According to PET-OMAD-S (machine-learned potential), WHfN2 (P-6m2) has a second-order elastic constant C<sub>44</sub> of 160.3 GPa, a ν<sub>VRH</sub> of 0.235, a longitudinal sound velocity v<sub>l</sub> (polycrystalline) of 5.998 km/s, a transverse wave speed c<sub>T</sub> in a polycrystalline solid of 3.529 km/s and a Θ<sub>D</sub> (elastic) of 527.3 K. According to PET-OMat-S+D3(BJ) (machine-learned potential), Cd1 Se1 Te2 Zn2 (I-4m2) has a second-order elastic constant C<sub>44</sub> of 31.16 GPa, a ν<sub>VRH</sub> of 0.307, a longitudinal sound velocity v<sub>l</sub> (polycrystalline) of 3.708 km/s, a transverse wave speed c<sub>T</sub> in a polycrystalline solid of 1.958 km/s and a Θ<sub>D</sub> (elastic) of 214.0 K. According to PBEsol, rock-salt YSe has a second-order elastic constant C<sub>44</sub> of 14.12 GPa, a direction-averaged Drude plasma frequency of 6.507 eV, a direction-averaged resistivity scaling figure of merit (ρ<sub>0λ</sub>) of 10.54 10⁻¹⁶ Ω m², a ν<sub>VRH</sub> of 0.326, a longitudinal sound velocity v<sub>l</sub> (polycrystalline) of 4.699 km/s and a transverse wave speed c<sub>T</sub> in a polycrystalline solid of 2.389 km/s. According to PBEsol, wurtzite GaN (P63mc) has a second-order elastic constant C<sub>44</sub> of 91.65 GPa, a ν<sub>VRH</sub> of 0.260, a longitudinal sound velocity v<sub>l</sub> (polycrystalline) of 7.368 km/s, a transverse wave speed c<sub>T</sub> in a polycrystalline solid of 4.199 km/s and a Θ<sub>D</sub> (elastic) of 618.1 K. Experiment gives it a C44 of 105 GPa (298 K), a Poisson's ratio of 0.23 (wurtzite), a longitudinal speed of sound of 8 km/s (wurtzite), a transverse speed of sound of 4.44 km/s (from the single-crystal elastic constants) and a Debye temperature of 600 K (298 K). At the PET-OMat-S (machine-learned potential) level, Ag2 Al1 Cu1 (P3m1) shows a second-order elastic constant C<sub>44</sub> of 23.17 GPa, a ν<sub>VRH</sub> of 0.387, a longitudinal sound velocity v<sub>l</sub> (polycrystalline) of 4.035 km/s, a transverse wave speed c<sub>T</sub> in a polycrystalline solid of 1.732 km/s and a Θ<sub>D</sub> (elastic) of 232.2 K. At the PET-OMAD-S (machine-learned potential) level, Al2 As1 P1 (P-4m2) shows a second-order elastic constant C<sub>44</sub> of 50.86 GPa, a ν<sub>VRH</sub> of 0.279, a Vickers hardness (empirical model) of 5.869 GPa, a longitudinal sound velocity v<sub>l</sub> (polycrystalline) of 6.430 km/s, a transverse wave speed c<sub>T</sub> in a polycrystalline solid of 3.559 km/s and a Θ<sub>D</sub> (elastic) of 423.7 K. According to PBE, zinc-blende BP (F-43m) has a second-order elastic constant C<sub>44</sub> of 184.7 GPa, a ν<sub>VRH</sub> of 0.124, a Vickers hardness (empirical model) of 24.49 GPa, a longitudinal sound velocity v<sub>l</sub> (polycrystalline) of 11.31 km/s, a transverse wave speed c<sub>T</sub> in a polycrystalline solid of 7.410 km/s and a Θ<sub>D</sub> (elastic) of 1063 K. As measured, it has a C44 of 160 GPa (293 K), a Poisson's ratio of 0.19, a Vickers hardness of 28 GPa (polycrystal, load 10 N, Vickers microhardness) and a Debye temperature of 985 K. At the AM05 level, rock-salt ScS (Fm-3m) shows a second-order elastic constant C<sub>44</sub> of 34.44 GPa, a ν<sub>VRH</sub> of 0.273, a longitudinal sound velocity v<sub>l</sub> (polycrystalline) of 7.048 km/s, a transverse wave speed c<sub>T</sub> in a polycrystalline solid of 3.936 km/s and a Θ<sub>D</sub> (elastic) of 507.0 K. According to PBEsol, Al1 Au2 Hf1 (Fm-3m) has a second-order elastic constant C<sub>44</sub> of 43.27 GPa, a ν<sub>VRH</sub> of 0.424, a longitudinal sound velocity v<sub>l</sub> (polycrystalline) of 3.685 km/s, a transverse wave speed c<sub>T</sub> in a polycrystalline solid of 1.336 km/s and a Θ<sub>D</sub> (elastic) of 174.2 K. At the r²SCAN level, Li (Im-3m) shows a second-order elastic constant C<sub>44</sub> of 10.71 GPa, a direction-averaged Drude plasma frequency of 6.959 eV, a direction-averaged resistivity scaling figure of merit (ρ<sub>0λ</sub>) of 9.673 10⁻¹⁶ Ω m² and a ν<sub>VRH</sub> of 0.353. Measurements on it find a C44 of 8.8 GPa (A2, single crystal, 298 K, adiabatic), a plasma energy of 6.4 eV (Drude fit to optical data) and a Poisson's ratio of 0.3734 (cubic, 298 K). According to PET-OMAD-S (machine-learned potential), Ga2 Y1 (P6/mmm) has a second-order elastic constant C<sub>44</sub> of 52.55 GPa, a ν<sub>VRH</sub> of 0.203, a longitudinal sound velocity v<sub>l</sub> (polycrystalline) of 4.813 km/s, a transverse wave speed c<sub>T</sub> in a polycrystalline solid of 2.938 km/s and a Θ<sub>D</sub> (elastic) of 354.8 K. According to PET-OMAD-S (machine-learned potential), geikielite (MgTiO<sub>3</sub>) (at 5 GPa) has a second-order elastic constant C<sub>44</sub> of 90.12 GPa, a ν<sub>VRH</sub> of 0.292, a longitudinal sound velocity v<sub>l</sub> (polycrystalline) of 8.832 km/s, a transverse wave speed c<sub>T</sub> in a polycrystalline solid of 4.789 km/s and a Θ<sub>D</sub> (elastic) of 740.7 K. Measurements on MgTiO3 (R-3) at ambient pressure find a Debye temperature of 687 K (from elastic constants, from the density and sound velocities measured by Liebermann). Measurements on MgTiO3 (ilmenite structure, R-3) at ambient pressure find a longitudinal speed of sound of 8.38 km/s (polycrystal) and a transverse speed of sound of 4.49 km/s (polycrystal). At the PET-OMAD-S (machine-learned potential) level, Al2 As3 In1 (P3m1) shows a second-order elastic constant C<sub>44</sub> of 26.48 GPa, a ν<sub>VRH</sub> of 0.288, a Vickers hardness (empirical model) of 4.618 GPa, a longitudinal sound velocity v<sub>l</sub> (polycrystalline) of 4.819 km/s, a transverse wave speed c<sub>T</sub> in a polycrystalline solid of 2.628 km/s and a Θ<sub>D</sub> (elastic) of 300.1 K. According to PBEsol, Ag1 Ru1 Ta2 (I4/mmm) has a second-order elastic constant C<sub>44</sub> of 115.0 GPa, a direction-averaged Drude plasma frequency of 5.786 eV, an in-plane Drude plasma frequency of 5.886 eV, a ħω_p,c of 5.580 eV, a direction-averaged resistivity scaling figure of merit (ρ<sub>0λ</sub>) of 8.358 10⁻¹⁶ Ω m² and a basal-plane ρλ of 8.348 10⁻¹⁶ Ω m². At the PET-MAD-S 1.6+D3(BJ) (machine-learned potential) level, S1 Te2 Zn3 (I-4m2) shows a second-order elastic constant C<sub>44</sub> of 37.89 GPa, a ν<sub>VRH</sub> of 0.286, a longitudinal sound velocity v<sub>l</sub> (polycrystalline) of 4.186 km/s, a transverse wave speed c<sub>T</sub> in a polycrystalline solid of 2.292 km/s and a Θ<sub>D</sub> (elastic) of 260.7 K. At the r²SCAN level, Ru1 Ta1 Ti1 W1 (F-43m) shows a second-order elastic constant C<sub>44</sub> of 65.92 GPa, a direction-averaged Drude plasma frequency of 5.303 eV, a direction-averaged resistivity scaling figure of merit (ρ<sub>0λ</sub>) of 11.74 10⁻¹⁶ Ω m², a ν<sub>VRH</sub> of 0.355, a longitudinal sound velocity v<sub>l</sub> (polycrystalline) of 5.034 km/s and a transverse wave speed c<sub>T</sub> in a polycrystalline solid of 2.387 km/s.